Computed values

Task: estimate the HSE06+D3 result for Fe2BaSe3 (space group Pnma, orthorhombic).
Answer: a 11.933 Å, unit cell dimension b 5.375 Å and cell parameter along the c axis 9.065 Å
Experiment gives it a = 12, b = 5.471, c = 9.216 Å (300 K, diffraction, on the paper's own axes).

Q: What does BEEF-vdW give for skutterudite IrSb3?
A: The a is 9.457 Å.
In the lab, IrSb3 (Im-3) shows a = 9.253 Å.

Q: What does HSEsol give for post-perovskite PtCaO3?
A: The a is 3.096 Å, the unit cell dimension b is 9.832 Å and the cell parameter along the c axis is 7.253 Å.
In experiments on it, a = 3.126, b = 9.92, c = 7.351 Å (on the paper's own axes).

Task: estimate the PBEsol result for HgF2 (space group Fm-3m, cubic).
Answer: a 5.539 Å
Experimentally, HgF2 (Fm-3m) has a = 5.55 Å (fluorite type (C1)).